Computed values

r2SCAN predicts that Cu2AlBS4 [I-4] has a r2SCAN-calculated ε$_{inf}$ of 6.82.
PBE gives K3VOS3 [Cmc21] an E$_{form}$ of -1.5 eV per atom.
r2SCAN gives TlNbO$_3$ [Ima2] an energy above the convex hull of competing phases of -31 meV per atom.
r2SCAN predicts that Pd$_6$Si$_2$P [P$\bar{6}$] has a ρ of 9.42 g cm⁻³, an atomisation energy per atom of 4.78 eV per atom and a D(E$_F$) of 0.18 per eV per atom.
r2SCAN gives Sm$_3$MgC [Pm$\bar{3}$m] a ρ of 6.06 g cm⁻³, an energy above the convex hull of competing phases of 37 meV per atom and a D(E$_F$) of 0.77 per eV per atom.
r2SCAN+U gives Cr4O5(OH)3 [Cm] an E$_{form}$ of -1.9 eV per atom.
r2SCAN predicts that hexagonal MnPtGa [P6$_3$/mmc] has a highest magnetic moment on any atom of 4.03 μ_B, a magnetization of 1.05 T and an absolute value of the spin polarization at E$_F$ of 2 %. As measured, it has a net moment of 1.1 μB/atom (saturated by a field of about 0.5 T along c, from 2 to 50 K, by magnetometry, on a single crystal).
r2SCAN predicts that YNi$_2$Ge$_2$ [I4/mmm] (wavelength: 633, thickness: 10) has a lowest principal plasma energy of 4.50 eV, a reflectivity at 633 nm of 40 %, a quasi-static Q$_{LSPR}$ (−ε$_1$/ε$_2$) at 633 nm of 0.00, a CIELAB lightness of 69, a CIE a* of 0.00 and a b* component in CIE L*a*b* color space of -1.
PBE gives Rb$_2$Pd [Fm$\bar{3}$m] a ρ of 3.31 g cm⁻³ and an atomisation energy per atom of 1.65 eV per atom.
r2SCAN predicts that La2ZnZrO6 [P21/c] has a magnetization M of 0.0 μB per atom.
HSE06 predicts that Cs$_3$YSb$_2$ [Ibam] has a calculated direct band gap of 1.31 eV.
r2SCAN+D4 predicts that Si$_3$H$_3$(NH$_2$)NCl$_5$ [P1] has a magnetization M of 0.0 μB per atom.
r2SCAN+D4 gives C$_6$O$_2$Cl$_4$ [P2$_1$/c] a magnetization M of 0.0 μB per atom.
r2SCAN predicts that EuGaBS$_4$ [I222] has a highest magnetic moment on any atom of 6.87 μ_B, a magnetization of 0.55 T and an energy gain of the FM state over the most stable alternative spin configuration of 1 meV per magnetic atom.
r2SCAN+rVV10 predicts that BaHfSe$_3$ [Pnma] has a ρ of 6.65 g cm⁻³, an energy above the convex hull of competing phases of 30 meV per atom and an atomisation energy per atom of 5.32 eV per atom.
r2SCAN+U predicts that wolframite-type MnMoO$_4$ [P2/c] has an E$_{form}$ of -2.1 eV per atom. As measured, MnMoO4 (C2/m) has a formation enthalpy of -284.8 kcal/mol (298 K, solution calorimetry).
r2SCAN gives Ti5VCo2 [P4/mmm] an E$_{form}$ of -0.1 eV per atom.
r2SCAN predicts that SrSnN$_2$ [P3m1] has a V/N of 17 A^3/atom.
r2SCAN+rVV10 predicts that BaBiO2I [C2/m] has a V/N of 25 A^3/atom. In the lab, BaBiO2I (Cmcm) shows a volume of 24.69 Å³/atom (diffraction).
r2SCAN predicts that TiCoBe3 [P4/mmm] has an incompressibility of 144 GPa.
rev-vdW-DF2 gives AcHBr$_2$ [P6$_3$/mmc] a ρ of 5.83 g cm⁻³ and an energy above the convex hull of competing phases of -13 meV per atom.
r2SCAN+rVV10 gives Na$_2$NiAuO$_4$ [P2/c] a highest magnetic moment on any atom of 0.72 μ_B and a magnetization of 0.00 T.
PBE gives Pt$_7$Cu [Fm$\bar{3}$m] an E$_{form}$ of -0.1 eV per atom.
r2SCAN+U gives Tl$_3$NiCl$_5$ [Cmcm] a ρ of 5.86 g cm⁻³ and an energy above the convex hull of competing phases of 46 meV per atom.
PBE0 predicts that Ba$_2$Zr$_3$F$_{16}$ [P$\bar{1}$] has an E$_{form}$ of -4.0 eV per atom.
r2SCANh gives La$_2$H$_4$Te [P$\bar{3}$m1] a magnetization M of 0.0 μB per atom.
r2SCAN+U predicts that CrAsO$_4$ [Cmmm] has a ferromagnetic stabilization energy at fixed geometry of -46.4 meV per magnetic atom, a Δ(E_↑↓ − E_↑↑) per 1% increase in cell volume of 1.47 meV per magnetic atom, a relative volume excess of the ferromagnetic state over the antiparallel spin state of 0.17 %, a local moment size ratio m$_{FM}$/m$_{AFM}$ of 1.01, a fraction of the energy advantage of antiparallel over parallel spins lost on a 1% increase in volume of 3.2 % and an AFM stabilization energy relative to FM order at identical geometry of 46 meV per magnetic atom.
r2SCAN+rVV10 predicts that RbReCl$_4$ [Cmcm] has an E$_{form}$ of -1.4 eV per atom.
the learned potential PET-OMATPES, at its own relaxed structure and not DFT's gives Pa2Co5B4 [Fmmm] an equilibrium volume predicted by a machine-learned interatomic potential of 11.23 A^3/atom, a ML-potential energy of formation for structures optimised with the same potential of -0.439 eV per atom and an energy relative to competing phases from a machine-learning potential at its own optimized geometries of 39 meV per atom.
HSE06 gives K2RuF6 [C2/m] a calculated energy band gap of 2.5 eV.
r2SCAN+U gives NiCoCl$_4$ [P2/m] a magnetization M of 0.2 μB per atom.
DD-RSH-CAM with spin-orbit coupling gives Ga(SO$_4$)F [Cm] a calculated energy band gap of 9.5 eV.